Computed values

Formula  Symmetry  Case  Method  Remark  Result  observed
AlGaIn2O6  #8  -1% axial strain in the [010] direction  PBEsol  -  lattice constant a 12.19 Å; lattice constant b 3.096 Å; lattice constant c 6.404 Å; density 6.046 g/cm³; mean distance to the nearest neighbour 1.932 Å; shortest distance from In to its first shell of neighbours 1.992 Å  -
Ti2IrPtSi4  Pm  +1.5% shear strain between [010] and [100]  r²SCAN+D3(BJ)-ATM  -  density of states within about 0.2 eV of the Fermi level 0.404 states/eV per atom  -
TaHfSe4  -  two-dimensional (2D) nanosheet, under an in-plane biaxial strain of -2%  PBE  -  mean distance to the nearest neighbour 2.618 Å; height between the outermost atoms 3.324 Å; shortest distance from Se to its first shell of neighbours 2.608 Å; longest distance from Se to its first shell of neighbours 2.658 Å  -
CdZnTe2  P3m1  -1% biaxial strain in the (0001) plane  PET-MAD-S 1.6 (machine-learned potential)  -  energy relative to the unstrained cell 1.520 meV/atom; mean in-plane stress, positive in tension -0.787 GPa  -
In3AsSb2  P3m1  -  r2SCAN  doubtful: it includes the strain energy of another functional's geometry  formation energy -0.27 eV per atom  -
WTaSb2  P-6m2  -  MACE-MPA-0 (machine-learned potential)  -  volume 20.3 Å³ per atom  -
layered perovskite Ta2SrLi2O7  #139  biaxial ε_∥ = -1.2%, (001) plane  PBE  -  lattice constant a 3.926 Å; lattice constant c 18.77 Å; density 6.602 g/cm³; mean distance to the nearest neighbour 2.043 Å; shortest distance from Li to its first shell of neighbours 2.071 Å; longest distance from Li to its first shell of neighbours 2.071 Å  unstrained Ta2SrLi2O7 (I4/mmm): a = 3.95, c = 18.2 Å (diffraction)
Fe8Zn3CrO16  #21  -  PBE+U  -  largest spin moment on one atom 4.300 μB  -